Computed values

Sr2HfAsO6 [P21/c] by r2SCAN meta-GGA -> reflectance at 589 nm 7.891 %, refractive index at 589 nm 1.781, extinction coefficient at 589 nm 0.022, refractive index at 193 nm 2.993, extinction coefficient at 193 nm 0.667
ZnMnF4 [P21212] by HSE06 hybrid DFT -> density 4.412 g/cm³, mean distance to the nearest neighbour 2.048 Å
Rh2USi2 [I4/mmm] by AM05 -> density of states within about 0.4 eV of the Fermi level 1.520 states/eV per atom, largest spin moment on one atom 1.561 μB [measured: ordered moment = 1.96 μB (for U, at 4.2 K, by neutron diffraction, on a polycrystal)]
β-O [R-3m] by DD-RSH-CAM -> net magnetic moment 1.00 μB per atom
Al6CoWMo [P2] by PET-OMat-S (machine-learned potential) -> formation energy -0.18 eV per atom
HgCd2Se3 [I4/mmm] by r2SCAN+rVV10 -> density of states within about 0.2 eV of the Fermi level 0.316 states/eV per atom
MnCdTe2 [Cm], under biaxial strain of +2% in the (001) plane by DFT-LDA -> largest spin moment on one atom 4.666 μB
LaRhNiSnSb [P4/nmm], -2% biaxial strain in the (100) plane by DFT (PBEsol) -> density of states within about 0.2 eV of the Fermi level 0.618 states/eV per atom, energy relative to the unstrained cell 11.05 meV/atom, mean in-plane stress, positive in tension -4.506 GPa
AuNiAg2 [P4/mmm] by DFT (PBEsol) (remark: doubtful: the average over energy may be far from the value at the Fermi level itself, and can even change the other way) -> density of states within about 0.2 eV of the Fermi level 0.637 states/eV per atom
NiW4 [I4/m] by EAM (force field) -> volume 15.2 Å³ per atom
Ir3FeV2 [Cmmm] by AM05 (remark: doubtful) -> net magnetic moment 0.10 μB per atom
WZnO4 [P-1] by BLYP -> calculated smallest direct gap 2.861 eV
tistarite (Ti2O3), -1.5% uniaxial deformation along [1-100] by SOGGA11 -> calculated band gap 0.00 eV [measured: unstrained Ti2O3 (corundum, R-3c): band gap = 0.2 eV (approximate, semiconducting phase below 390 K)]
Al2Co3 [P4/mmm] by rSCAN -> net magnetic moment 0.50 μB per atom
LiPt8 [I4/mmm], constrained to the Pt8Cu lattice by r2SCAN meta-GGA -> density of states within about 0.2 eV of the Fermi level 0.905 states/eV per atom, shear modulus (Hill average) 90.83 GPa, Young's modulus (Hill average) 241.3 GPa, elastic constant C11 368.1 GPa, elastic constant C12 145.0 GPa, elastic constant C13 190.2 GPa
Ta2InScO8 [P2] by mBEEF (remark: doubtful: it includes the strain energy of another functional's geometry) -> formation energy -3.00 eV per atom
GeSiO4 [I41md], -3% biaxial strain in the (001) plane by BEEF-vdW -> volume 8.5 Å³ per atom
Ga10NiLa2 [I4/mmm] by r2SCAN meta-GGA -> lattice constant a 4.339 Å, lattice constant c 26.08 Å, density 6.993 g/cm³, mean distance to the nearest neighbour 2.610 Å [measured: a = 4.292, c = 26.41 Å (Ce2NiGa10 type)]
BiLaO3 [C2/m] by mBJ -> mean electron effective mass 1.28 electron masses
HfSe2I2 [P-1] by PET-MAD-S 1.6+D3(BJ) (machine-learned potential) -> formation energy -1.13 eV per atom
Ir3Ag3Co2 [Amm2], constrained to the Co2Ag3Cu3 lattice by SCAN+rVV10 -> net magnetic moment 0.64 μB per atom
Cs3NbO4 [I-42m] by SevenNet-l3i5 (machine-learned potential) -> elastic constant C44 7.13 GPa, Poisson's ratio (Hill average) 0.387, longitudinal speed of sound in a polycrystal 3.073 km/s, transverse speed of sound in a polycrystal 1.319 km/s, elastic Debye temperature 145.7 K
ZnTe [P63mc] by GLLB-SC -> calculated band gap 1.97 eV [measured: ZnTe (sphalerite, F-43m): band gap = 2.25 eV (at Γ)]
Pt2PdPbO6 [Cmmm] by MACE-MPA-0 (machine-learned potential) -> shear modulus (Hill average) 50.17 GPa, Young's modulus (Hill average) 135.8 GPa, Poisson's ratio (Hill average) 0.353, longitudinal speed of sound in a polycrystal 4.627 km/s, transverse speed of sound in a polycrystal 2.206 km/s, elastic Debye temperature 315.1 K
CoAgCl3 [Cmc21] by r2SCAN+D3(BJ) -> formation energy -0.85 eV per atom
RhHfLiGe [F-43m] by HSE06 hybrid DFT -> lowest optical phonon at the zone centre (negative if imaginary) 174.8 cm⁻¹
Ga3Cd2 [R-3m] by MACE-MPA-0 (machine-learned potential) -> elastic constant C11 53.25 GPa, elastic constant C12 46.34 GPa, elastic constant C13 36.02 GPa, elastic constant C33 34.62 GPa, elastic constant C44 0.00 GPa
SnK2BrI3 [I4mm] by DFT (PBEsol) -> hole mass (harmonic mean over directions) 0.112 m_e
NbRhCu2Ni2 [Imm2] by r2SCAN meta-GGA -> elastic Debye temperature 461.4 K
Co8W2NbTa [P3m1] by HISS+SOC -> volume 11.9 Å³ per atom
Cu2WSe5 [C2/m] by optB88-vdW (remark: doubtful: it includes the strain energy of another functional's geometry) -> formation energy -0.01 eV per atom
TiScNa2O4 [P2/m], +2.4% equibiaxial strain in (001), other strain components zero by DFT (PBEsol) -> density of states within about 0.2 eV of the Fermi level 0.388 states/eV per atom, spin polarisation near the Fermi level 90.81 %, largest spin moment on one atom 0.759 μB, energy relative to the unstrained cell 11.68 meV/atom, mean in-plane stress, positive in tension 7.034 GPa